First-principles data

BeZnGe2N4 (I-4)
functional: PET-MAD-S 1.6+D3(BJ) (machine-learned potential)
Voigt–Reuss–Hill shear modulus: 128.8 GPa
Hill Young's modulus E_H: 316.4 GPa
elastic stiffness coefficient c11: 291.4 GPa
elastic stiffness coefficient c12: 135.1 GPa
elastic stiffness coefficient c13: 145.8 GPa
elastic stiffness coefficient c33: 313.6 GPa

Mg3ZnSe4 (R-3m)
functional: DFT (PBEsol)
effective mass of electrons: 0.26 m₀

ZnGa2GeN4 (Pmm2)
functional: r2SCAN meta-GGA
theoretical direct gap E_g,dir: 0.846 eV
observed: ZnGa2GeN4 (alloy, P63mc): band gap = 3.02 eV

MgCoGa (I4mm)
functional: r2SCAN meta-GGA
remark: without LO-TO splitting
highest Γ-point phonon frequency: 314 cm-1

Nb2WMo3 (Cmm2)
functional: DFT (PBEsol)
remark: without LO-TO splitting
highest Γ-point phonon frequency: 258 cm-1

Ba2MoZnN (P4/mmm)
functional: HSE06 hybrid DFT
net spin moment: 0.4 μB/atom

ZnAl2SeTe3 (P1)
functional: r2SCAN meta-GGA
remark: doubtful
hole effective mass m_h* harmonically averaged over directions: 0.402 m₀

Sc3AlN4 (I4/mmm)
functional: TASK
remark: doubtful: the run may have ended in a false, metastable or unconverged electronic or spin state
theoretical direct gap E_g,dir: 1.243 eV

Sn2SiSe6 (R-3), constrained to the Sn2GeSe6 lattice
functional: rVV10
frequency of the lowest Γ-point optical mode (negative values denote imaginary frequencies): 53.48 cm-1

WMoNiAl (F-43m)
functional: r2SCAN meta-GGA
remark: without LO-TO splitting
highest Γ-point phonon frequency: 316 cm-1

KSnSb (R3m)
functional: HSE12s
theoretical E_g: 0.8 eV
observed: KSnSb (P63mc): optical gap = 0.54 eV (from a Tauc plot for an indirect gap, at an unstated temperature, by diffuse reflectance)

IrRhCdGa (F-43m)
functional: r2SCAN meta-GGA
unit cell dimension a: 6.213 angstrom
ρ_calc: 13.22 g/cm^3
average distance from each atom to its closest neighbor: 2.690 angstrom